* TiZrCuO5 in P2_12_12_1, No. 19: r2SCAN hole effective mass along b 9.4 m_e, effective hole mass along the crystallographic c axis 10 m_e, hole eff. mass (a direction) 17 m_e
* PmAgCsCl5 in C2/c, No. 15: r2SCAN+rVV10 hole effective mass at 4 degrees from the direction perpendicular to the bc plane 1.8 m_e, hole effective mass along b 2.8 m_e, hole mass 4° off the c-axis 4.1 m_e
* C6H4O2N2 in P-1, No. 2: r2SCAN+rVV10 hole mass 14° off [110] 6.6 m_e, mh* (16° from c*) 14 m_e, hole mass 10° off [1−10] 38 m_e
* Na2PtBr4 in I4/mmm: r2SCAN+rVV10 mh* (ab plane) 8.7 m_e, effective hole mass along the crystallographic c axis 1.2 m_e
* Na2YMoO8P in Ibca, No. 73: r2SCAN hole effective mass along b 9.8 m_e, hole eff. mass (a direction) 15 m_e, effective hole mass along the crystallographic c axis 19 m_e
* Li2Pb9P12O40 in P-1, No. 2: r2SCAN hole effective mass at 8 degrees from the direction perpendicular to the bc plane 10 m_e, hole mass 22° off [011] 22 m_e, hole mass 17° off [01−1] 24 m_e
* GdSbTe3 in R3m, No. 160: r2SCAN+rVV10 mh* (ab plane) 0.63 m_e, effective hole mass along the crystallographic c axis 0.51 m_e
* Li3TbDy2S6 in C2/m: r2SCAN hole effective mass perpendicular to the ab plane 0.45 m_e, hole eff. mass (a direction) 2.2 m_e, hole effective mass along b 2.2 m_e
* C10H17NO in P-1, No. 2: r2SCAN+rVV10 hole effective mass at 22 degrees from the direction perpendicular to the bc plane 2.1 m_e, hole mass 13° off the c-axis 20 m_e
* Zn2GaV3O11 in P-1: r2SCAN hole mass 15° off [11−1] 5.8 m_e, hole mass 10° off [1−10] 12 m_e, hole mass 24° off [111] 33 m_e
* OsRb2Cl6 in I4/mmm, No. 139: r2SCAN+rVV10 mh* (ab plane) 1.7 m_e
* WSe2 in P-6m2, No. 187: r2SCAN+rVV10 mh* (ab plane) 0.84 m_e, effective hole mass along the crystallographic c axis 1.8 m_e [measured: WSe2 (1H monolayer, P63/mmc): hole mass 0.42 m_e (monolayer, doped, scanning SET compressibility), hole mass 0.4 m_e (monolayer, doped, scanning SET compressibility)]
* Ni2FeAsO6 in R3: r2SCAN+U mh* (ab plane) 4.9 m_e, effective hole mass along the crystallographic c axis 34 m_e
* Tl2BaMoCl8 in P2/m: r2SCAN+U+rVV10 mh* (10° from c*) 1.2 m_e, hole effective mass along b 3.5 m_e, hole effective mass at 10 degrees from the crystallographic a direction 8.1 m_e
* CmSiS3 in P2_1/c, No. 14: r2SCAN hole effective mass at 23 degrees from the direction perpendicular to the bc plane 0.72 m_e, hole mass 2° off [10−1] 1.6 m_e, hole effective mass along b 2.5 m_e
* SnS2 in P6_3/mmc, No. 194: r2SCAN+rVV10 mh* (ab plane) 1.1 m_e, effective hole mass along the crystallographic c axis 1.0 m_e
* PaLiK2O4 in P2/m, No. 10: r2SCAN hole effective mass at 13 degrees from the crystallographic a direction 1.9 m_e, hole effective mass along b 4.8 m_e, mh* (13° from c*) 23 m_e
* Mn2NiAg2S6 in C2/m, No. 12: r2SCAN hole effective mass along b 0.89 m_e, hole effective mass at 4 degrees from the crystallographic a direction 1.3 m_e, mh* (4° from c*) 15 m_e
* RuNa2O3 in C2/c, No. 15: r2SCAN hole effective mass along b 4.7 m_e, hole eff. mass (a direction) 10 m_e
* AlEuBa2O5 in P2_1, No. 4: r2SCAN hole effective mass along b 2.2 m_e, hole mass 12° off [10−1] 6.1 m_e, hole mass 10° off [101] 17 m_e
* SiTe2 in Ibam, No. 72: r2SCAN+rVV10 hole effective mass along b 0.75 m_e, effective hole mass along the crystallographic c axis 0.86 m_e, hole eff. mass (a direction) 1.2 m_e
* ScAuCaS3 in Cmcm, No. 63: r2SCAN hole effective mass along b 0.39 m_e, effective hole mass along the crystallographic c axis 0.76 m_e, hole eff. mass (a direction) 1.4 m_e
* Cs4Pd(PO4)2 in P-1: r2SCAN effective mass of holes at 3° to the b-axis 22 m_e
* AlLa2NaS5 in Cmc2_1, No. 36: r2SCAN hole effective mass along b 0.35 m_e, effective hole mass along the crystallographic c axis 1.7 m_e, hole eff. mass (a direction) 2.1 m_e